- Pd2AlCu (Pmma), 4 + 4 superlattice: r²SCAN ρ 9.216 g/cm3, average nearest-neighbor distance ⟨dNN⟩ 2.565 Å, lattice parameter a 4.258 Å, lattice parameter b 3.024 Å, lattice constant c 16.98 Å, average bond length from Cu to its 8 closest atoms 2.607 Å
- L21 FeCo₂Al: r²SCAN ρ 7.368 g/cm3, average nearest-neighbor distance ⟨dNN⟩ 2.449 Å, lattice parameter a 5.656 Å, average bond length from Al to its 8 closest atoms 2.449 Å; vs lab value: a = 5.73 Å (polycrystal, X-ray diffraction)
- Nb3Sb (Pm-3n): r²SCAN ρ 9.046 g/cm3, average nearest-neighbor distance ⟨dNN⟩ 2.717 Å, lattice parameter a 5.278 Å, average bond length from Sb to its 12 closest atoms 2.950 Å; vs lab value: density = 9.126 g/cm³ (β-W), a = 5.263 Å (β-W)
- trigonal NaLiB₂C₂ (P3̄m1), superlattice with a 3 + 3 repeat: r²SCAN ρ 2.462 g/cm3, average nearest-neighbor distance ⟨dNN⟩ 1.899 Å, lattice parameter a 2.774 Å, lattice constant c 22.95 Å, average bond length from Li to its 12 closest atoms 2.369 Å, average bond length from Na to its 12 closest atoms 2.624 Å
- tetragonal LaPtCuZn₂ (P4/nmm): r²SCAN ρ 9.320 g/cm3, average nearest-neighbor distance ⟨dNN⟩ 2.648 Å, lattice parameter a 4.164 Å, average bond length from Cu to its 4 closest atoms 2.442 Å
- TaMoC2 (P-6m2), 1 + 1 superlattice: r²SCAN ρ 11.43 g/cm3, average nearest-neighbor distance ⟨dNN⟩ 2.215 Å, lattice parameter a 2.976 Å, lattice constant c 5.700 Å, average bond length from Mo to its 6 closest atoms 2.197 Å, average bond length from Ta to its 6 closest atoms 2.269 Å
- orthorhombic Rb₂SrCaAsP (Pmm2), superlattice with a 1 + 1 repeat: r²SCAN ρ 3.084 g/cm3, average nearest-neighbor distance ⟨dNN⟩ 3.142 Å, lattice parameter a 5.247 Å, lattice parameter b 5.261 Å, lattice constant c 7.891 Å, average bond length from As to its 4 closest atoms 3.041 Å
- trigonal Fe₃Ni₃C₂ (P312), superlattice with a 2 + 2 repeat: GGA-PBEsol ρ 7.957 g/cm3, average nearest-neighbor distance ⟨dNN⟩ 1.877 Å, lattice parameter a 4.562 Å, lattice constant c 8.513 Å, average bond length from Fe to its 2 closest atoms 1.895 Å, average bond length from Ni to its 2 closest atoms 1.867 Å
- tetragonal Nb₂CrIr (P4/mmm): r²SCAN ρ 11.61 g/cm3, average nearest-neighbor distance ⟨dNN⟩ 2.683 Å, lattice parameter a 3.120 Å, lattice constant c 6.317 Å, average bond length from Ir to its 14 closest atoms 2.930 Å
- Ga2AlInSe2S2 (P3m1), 1 + 1 superlattice: HSE06+D3 ρ 4.205 g/cm3, average nearest-neighbor distance ⟨dNN⟩ 2.439 Å, lattice parameter a 3.745 Å, lattice constant c 16.37 Å, average bond length from Al to its 4 closest atoms 2.390 Å, average bond length from In to its 4 closest atoms 2.519 Å
- In2SeS (P4/mmm), 1 + 1 superlattice: r²SCAN ρ 5.940 g/cm3, average nearest-neighbor distance ⟨dNN⟩ 2.874 Å, lattice parameter a 4.065 Å, lattice constant c 5.763 Å, average bond length from Se to its 6 closest atoms 2.877 Å, average bond length from S to its 6 closest atoms 2.877 Å
- triclinic Ru₂P₂SeS (P1̄), superlattice with a 4 + 4 repeat: HSE ρ 6.772 g/cm3, average nearest-neighbor distance ⟨dNN⟩ 2.295 Å, lattice parameter a 5.779 Å, lattice parameter b 5.863 Å, lattice constant c 11.66 Å, average bond length from Se to its 4 closest atoms 2.378 Å
- tetragonal MnCu₄ZnInGa (P4mm), superlattice with a 2 + 2 repeat: GGA-PBEsol ρ 8.673 g/cm3, average nearest-neighbor distance ⟨dNN⟩ 2.583 Å, lattice parameter a 4.019 Å, lattice constant c 13.25 Å, average bond length from Ga to its 12 closest atoms 2.641 Å, average bond length from In to its 12 closest atoms 2.728 Å
- hexagonal Ru₂BC (P6̄m2), superlattice with a 4 + 4 repeat: r²SCAN ρ 9.383 g/cm3, average nearest-neighbor distance ⟨dNN⟩ 2.143 Å, lattice parameter a 2.891 Å, lattice constant c 22.00 Å, average bond length from B to its 6 closest atoms 2.185 Å, average bond length from C to its 6 closest atoms 2.141 Å
- tetragonal In₂Ga₂PN₂Sb (P4̄), superlattice with a 2 + 2 repeat: r²SCAN ρ 5.939 g/cm3, average nearest-neighbor distance ⟨dNN⟩ 2.195 Å, lattice parameter a 5.401 Å, lattice constant c 10.54 Å, average bond length from In to its 2 closest atoms 2.210 Å, average bond length from Ga to its 2 closest atoms 2.022 Å
- tetragonal Mo₂RhCo (P4/mmm): r²SCAN ρ 10.80 g/cm3, average nearest-neighbor distance ⟨dNN⟩ 2.630 Å, lattice parameter a 2.682 Å, lattice constant c 7.558 Å, average bond length from Mo to its 12 closest atoms 2.679 Å
- orthorhombic Ti₂Ni₃ (Cmcm): r²SCAN ρ 7.162 g/cm3, average nearest-neighbor distance ⟨dNN⟩ 2.442 Å, lattice parameter a 13.23 Å, lattice parameter b 4.440 Å, lattice constant c 4.291 Å, average bond length from Ni to its 12 closest atoms 2.609 Å
- tetragonal FeCo₂Pt₂Pd₃ (P4/nmm), superlattice with a 2 + 2 repeat: GGA-PBEsol ρ 13.70 g/cm3, average nearest-neighbor distance ⟨dNN⟩ 2.593 Å, lattice parameter a 3.788 Å, lattice constant c 14.93 Å, average bond length from Pt to its 12 closest atoms 2.727 Å, average bond length from Co to its 12 closest atoms 2.606 Å
- tetragonal CrCoCuIn (P4/mmm), superlattice with a 2 + 2 repeat: GGA-PBEsol ρ 8.881 g/cm3, average nearest-neighbor distance ⟨dNN⟩ 2.568 Å, lattice parameter a 4.214 Å, lattice constant c 12.18 Å, average bond length from Co to its 8 closest atoms 2.558 Å, average bond length from Cu to its 8 closest atoms 2.643 Å
- hexagonal LaCmBr₆ (P6̄): GGA-PBEsol ρ 6.134 g/cm3, average nearest-neighbor distance ⟨dNN⟩ 3.014 Å, lattice parameter a 7.894 Å, lattice constant c 4.340 Å, average bond length from Br to its 3 closest atoms 3.051 Å
- orthorhombic Pb₃SnSe₂S₂ (Pmm2), superlattice with a 2 + 2 repeat: r²SCAN ρ 7.191 g/cm3, average nearest-neighbor distance ⟨dNN⟩ 2.911 Å, lattice parameter a 4.273 Å, lattice parameter b 8.543 Å, lattice constant c 12.18 Å, average bond length from S to its 6 closest atoms 3.010 Å
- K2ZnCdF6 (P4/mmm), 1 + 1 superlattice: GGA-PBEsol ρ 4.036 g/cm3, average nearest-neighbor distance ⟨dNN⟩ 2.223 Å, lattice parameter a 4.259 Å, lattice constant c 8.391 Å, average bond length from Zn to its 6 closest atoms 2.067 Å, average bond length from Cd to its 6 closest atoms 2.171 Å
- orthorhombic LaPdAl₂ (Cmcm): r²SCAN ρ 5.675 g/cm3, average nearest-neighbor distance ⟨dNN⟩ 2.730 Å, lattice parameter a 4.415 Å, lattice parameter b 18.10 Å, lattice constant c 4.384 Å, average bond length from Al to its 3 closest atoms 2.568 Å
- orthorhombic TiGeO₄ (Cmmm), superlattice with a 1 + 1 repeat: HSE ρ 5.195 g/cm3, average nearest-neighbor distance ⟨dNN⟩ 1.904 Å, lattice parameter a 6.372 Å, lattice parameter b 6.405 Å, lattice constant c 2.890 Å, average bond length from Ge to its 6 closest atoms 1.898 Å
- monoclinic BaSrC₄ (C2/m), superlattice with a 2 + 2 repeat: HSE ρ 3.547 g/cm3, average nearest-neighbor distance ⟨dNN⟩ 1.784 Å, lattice parameter a 7.860 Å, lattice parameter b 4.243 Å, lattice constant c 15.60 Å, interaxial angle β in the conventional cell 100.6 °
- 1T-tantalum diselenide: r2SCAN+D3(BJ) ρ 8.508 g/cm3, average nearest-neighbor distance ⟨dNN⟩ 2.592 Å, lattice parameter a 3.486 Å, lattice constant c 6.285 Å, average bond length from Ta to its 6 closest atoms 2.592 Å; vs lab value: density = 8.569 g/cm³ (1T), a = 3.477, c = 6.272 Å (1T)
- Hf2Ti2In (Pmmn), 2 + 2 superlattice: r²SCAN ρ 9.380 g/cm3, average nearest-neighbor distance ⟨dNN⟩ 2.935 Å, lattice parameter a 4.045 Å, lattice parameter b 15.41 Å, lattice constant c 6.448 Å, average bond length from Ti to its 12 closest atoms 3.025 Å
- tetragonal PtAu₅ (P4/mmm): r²SCAN ρ 19.03 g/cm3, average nearest-neighbor distance ⟨dNN⟩ 2.872 Å, lattice parameter a 2.916 Å, lattice constant c 12.11 Å, average bond length from Au to its 12 closest atoms 2.902 Å
- rhombohedral ZnAsP (R3m): GGA-PBEsol ρ 5.538 g/cm3, average nearest-neighbor distance ⟨dNN⟩ 2.502 Å, lattice parameter a 3.437 Å, lattice constant c 15.06 Å, average bond length from Zn to its 12 closest atoms 3.047 Å
- tetragonal Ca₆SiGeO₂ (P4/mmm), superlattice with a 1 + 1 repeat: HSE ρ 2.966 g/cm3, average nearest-neighbor distance ⟨dNN⟩ 2.549 Å, lattice parameter a 4.710 Å, lattice constant c 9.419 Å, average bond length from Ge to its 12 closest atoms 3.333 Å, average bond length from Si to its 12 closest atoms 3.327 Å
- ZrSnSi2O8 (I-4), 1 + 1 superlattice: r²SCAN ρ 5.553 g/cm3, average nearest-neighbor distance ⟨dNN⟩ 1.730 Å, lattice parameter a 4.705 Å, lattice constant c 10.65 Å, average bond length from Zr to its 8 closest atoms 2.208 Å, average bond length from Sn to its 8 closest atoms 2.204 Å
- Mo2FeCoIr4 (Pmmm), 2 + 2 superlattice: r²SCAN ρ 16.56 g/cm3, average nearest-neighbor distance ⟨dNN⟩ 2.654 Å, lattice parameter a 3.751 Å, lattice parameter b 3.790 Å, lattice constant c 15.18 Å, average bond length from Fe to its 12 closest atoms 2.667 Å